When trigonal GeSi₃C₄ (space group P3m1) is calculated with PBEsol, the bulk modulus B_0 is 214 GPa.

We ran PET-OMAD-S (machine-learned potential) on hexagonal SiSn (space group P-6m2) and found that its bulk modulus B_0 is 57 GPa.

When β-HgS (space group F-43m) is calculated with WC, the bulk modulus B_0 is 60 GPa. Experimentally, HgS (cinnabar, P3121) has a bulk modulus of 19.4 GPa (powder, compressibility data).

When InGa2YN4 (space group P3m1) is calculated with PBEsol, the bulk modulus B_0 is 142 GPa.

We ran PET-OMat-S (machine-learned potential) on tetragonal TeMoO₆ (space group P4/mmm) and found that its bulk modulus B_0 is 179 GPa.

We ran r2SCAN on cubic LiScCo₄Se₈ (space group F-43m) and found that its bulk modulus B_0 is 78 GPa.

We ran PBE+D3 on trigonal Al₃P₂As (space group P3m1) and found that its bulk modulus B_0 is 79 GPa.

When Hf2Zr2C3As (space group R-3m) is calculated with PET-MAD-S 1.6 (machine-learned potential), the bulk modulus B_0 is 185 GPa.

We ran PBEsol on Pb2HfTiO6 (space group P4mm) and found that its bulk modulus B_0 is 124 GPa.

We ran SevenNet-0+D3(BJ) (machine-learned potential) on orthorhombic SnPb₂SiO₈ (space group Cmm2) and found that its bulk modulus B_0 is 153 GPa.

When beta-Co is calculated with SevenNet-l3i5 (machine-learned potential), the bulk modulus B_0 is 100 GPa. Experimentally, it has a bulk modulus of 187 GPa (fcc).

When orthorhombic CoPtNi₂ (space group Cmmm) is calculated with PET-OMat-S (machine-learned potential), the bulk modulus B_0 is 199 GPa.

When cubic WMn (space group Pm-3m) is calculated with PBE (remark: doubtful), the bulk modulus B_0 is 291 GPa.

We ran PBEsol on Ga4PSb3 (space group P-43m) and found that its bulk modulus B_0 is 57 GPa.

When hexagonal ZnIn₂SiO₆ (space group P-6m2) is calculated with PBE, the bulk modulus B_0 is 109 GPa.

We ran PBEsol on trigonal Zn₂STe (space group P3m1) and found that its bulk modulus B_0 is 60 GPa.

We ran PET-OMat-S (machine-learned potential) on tetragonal Co₃Pt₂Si₁₀ (space group I4/mmm) and found that its bulk modulus B_0 is 145 GPa.

When trigonal Cu₂InScO₄ (space group P-3m1) is calculated with PBE, the bulk modulus B_0 is 128 GPa.

When LiAg2Ge (space group Fm-3m) is calculated with PBEsol, the bulk modulus B_0 is 81 GPa.

We ran PET-OMat-S (machine-learned potential) on tetragonal ZrW₃O₈ (space group P-4m2) (remark: doubtful: it relaxed to a cell whose proportions differ from the given one's by over 8%) and found that its bulk modulus B_0 is 169 GPa.

When trigonal TiSSe (space group P3m1) (at the lattice parameters of ZrSSe) is calculated with PBE+D3(BJ), the bulk modulus B_0 is 14 GPa.

We ran PET-MAD-S 1.6 (machine-learned potential) on wurtzite SiGe (space group P6₃mc) and found that its bulk modulus B_0 is 80 GPa.

We ran EAM (force field) on orthorhombic Fe₄Co₃Pd (space group Cmmm) and found that its bulk modulus B_0 is 186 GPa.

When orthorhombic Cs₂Cu₂Br₃Cl₃ (space group Fmm2) is calculated with PET-OMAD-S (machine-learned potential), the bulk modulus B_0 is 16 GPa.

When rhombohedral K₂SrC₂O₆ (space group R-3m) is calculated with MACE-MPA-0 (machine-learned potential), the bulk modulus B_0 is 40 GPa.

When rhombohedral Pd₄Al₃Pb (space group R3) is calculated with PET-MAD-S 1.6 (machine-learned potential), the bulk modulus B_0 is 127 GPa.

We ran LDA on tetragonal Ga₂AlN₃ (space group I-4m2) and found that its bulk modulus B_0 is 200 GPa.

When hexagonal La₂O₃ is calculated with CHGNet 0.3.0 (machine-learned potential), the bulk modulus B_0 is 114 GPa. Measurements on it find a bulk modulus of 102 GPa (powder, high-pressure X-ray diffraction).

We ran MACE-MPA-0 (machine-learned potential) on tetragonal Cd₄ZnO₅ (space group I4/mmm) and found that its bulk modulus B_0 is 126 GPa.

When La3Ni2 (space group R-3) is calculated with PET-OMat-S (machine-learned potential), the bulk modulus B_0 is 43 GPa.

We ran SCC-DFTB (tight binding) on hexagonal diamond Si (space group P63/mmc) and found that its bulk modulus B_0 is 98 GPa. Experiment gives Si (diamond, Fd-3m) a bulk modulus of 97.9 GPa (isothermal).

When orthorhombic In₃P₂Sb (space group Imm2) is calculated with MACE-MPA-0 (machine-learned potential), the bulk modulus B_0 is 56 GPa.